First-principles data

According to r2SCAN, InAl3P2As2 (R3m, No. 160) (-1% biaxial strain in the (0001) plane) (remark: without LO-TO splitting) has a top zone-centre optical mode of 458 1/cm. At the r2SCAN level, CoNi5 (P4/mmm) (+1.6% uniaxial strain along [110]) (remark: without LO-TO splitting) shows a top zone-centre optical mode of 295 1/cm. At the HSE06 level, AgCuIn2Se4 (I-4) (at 4 GPa) (remark: without LO-TO splitting) shows a top zone-centre optical mode of 234 1/cm. At the PBEsol level, ilmenite-type sodium niobium oxide (+2% biaxial strain in the (0001) plane) (remark: without LO-TO splitting) shows a top zone-centre optical mode of 760 1/cm. According to r2SCAN, InB3P2As2 (Cm, No. 8) (remark: without LO-TO splitting) has a top zone-centre optical mode of 739 1/cm. At the PBEsol level, In5As4Sb (R3m, No. 160) (at 1.5 GPa) (remark: without LO-TO splitting) shows a top zone-centre optical mode of 224 1/cm. According to PBEsol, Y5Ge (C2/m, No. 12) (remark: without LO-TO splitting) has a top zone-centre optical mode of 224 1/cm. At the MACE-MPA-0 (machine-learned potential) level, Rb2PbSe2O8 (R-3m, No. 166) (remark: without LO-TO splitting) shows a top zone-centre optical mode of 833 1/cm. According to PBEsol, La4Pt (P2/m, No. 10) (remark: without LO-TO splitting) has a top zone-centre optical mode of 131 1/cm. At the PET-OMat-S (machine-learned potential) level, FePd2Cu (P4/mmm, No. 123) (remark: without LO-TO splitting) shows a top zone-centre optical mode of 240 1/cm. Experiment gives PtS2 (P-3m1) a highest zone-centre phonon of 343 cm⁻¹ (film, Raman). At the rVV10 level, 1T-platinum(IV) sulfide (+3.38% shear strain between [1-100] and [0001]) (remark: without LO-TO splitting) shows a top zone-centre optical mode of 320 1/cm. According to BEEF-vdW, ZrRuNiIn (F-43m, No. 216) (remark: without LO-TO splitting) has a top zone-centre optical mode of 187 1/cm. At the r2SCAN level, CsBaCO3F (P-6m2) (remark: without LO-TO splitting) shows a top zone-centre optical mode of 1415 1/cm. At the SOGGA11 level, Ga2NAs (P3m1, No. 156) (remark: without LO-TO splitting) shows a top zone-centre optical mode of 596 1/cm. According to HSE06, HfTiAu2 (P4mm) (-2.25% biaxial strain in the (001) plane) (remark: without LO-TO splitting) has a top zone-centre optical mode of 266 1/cm. At the r2SCAN level, La3YSc4Sb4 (I4mm, No. 107) (+1.8% shear strain between [001] and [100]) (remark: without LO-TO splitting) shows a top zone-centre optical mode of 238 1/cm. According to PBEsol, anti-CdI2-type dititanium monoxide (-1% uniaxial strain along [1-100]) (remark: without LO-TO splitting) has a top zone-centre optical mode of 508 1/cm. According to MACE-MPA-0 (machine-learned potential), chalcopyrite AuInTe2 (remark: without LO-TO splitting) has a top zone-centre optical mode of 153 1/cm. According to PBEsol, AgCuSn (Amm2, No. 38) (remark: without LO-TO splitting) has a top zone-centre optical mode of 178 1/cm. At the r2SCAN level, Al2InGaPSb3 (Amm2) (remark: without LO-TO splitting) shows a top zone-centre optical mode of 356 1/cm. At the PBEsol level, Be3Hg2ZnSe6 (P3m1, No. 156) (remark: without LO-TO splitting) shows a top zone-centre optical mode of 548 1/cm. According to r2SCAN, Er3InN (Pm-3m, No. 221) (remark: without LO-TO splitting) has a top zone-centre optical mode of 366 1/cm. At the HSE06+D3 level, Cu2GeCl6 (R-3, No. 148) (on the lattice of Cu2SnCl6) (remark: without LO-TO splitting) shows a top zone-centre optical mode of 300 1/cm. According to r2SCAN, TaMo8 (I4/mmm) (+2.25% shear strain between [001] and [100]) (remark: without LO-TO splitting) has a top zone-centre optical mode of 280 1/cm.